Simulation summary

| Formula | Space group | Method | Volume [Å³ per atom] | observed |
|---|---|---|---|---|
| CaSn2P2 | P6_3/mmc | DFT (r2SCAN) | 29.9 | - |
| CuV2S4 | F-43m | DFT (PBEsol) | 15.9 | - |
| antiperovskite Mn3PdN | Pm-3m | DFT (PBE) | 12.0 | volume = 12.60 Å³/atom (diffraction) |
| cubic Laves phase PrPt2 | - | DFT (r2SCAN) | 19.7 | volume = 19.09 Å³/atom (diffraction) |
| CuInSnSe4 | I-4 | r²SCAN+rVV10 | 26.1 | - |
| orthophosphoric acid | R3 | DFT (r2SCAN) | 10.9 | H3PO4 (P212121): volume = 8.61 Å³/atom (295 K, diffraction) |
| Yb2GeS4 | P2_1/m | DFT (r2SCAN) | 22.3 | - |
| ScReGa | P4/nmm | DFT (PBE) | 17.6 | - |
| lithium metaaluminate | P4/nmm | DFT (r2SCAN) | 8.2 | LiAlO2 (P41212): volume = 10.43 Å³/atom (345 K, diffraction) |
| Rb2CuAgC4 | P-3m1 | hybrid DFT (HSE06) | 32.6 | - |
| Li2BeSiO4 | Pc | DFT (r2SCAN) | 8.8 | volume = 8.88 Å³/atom (diffraction) |
| zirconium tritelluride | P2_1/m | rev-vdW-DF2 | 29.1 | volume = 28.95 Å³/atom (293 K, diffraction) |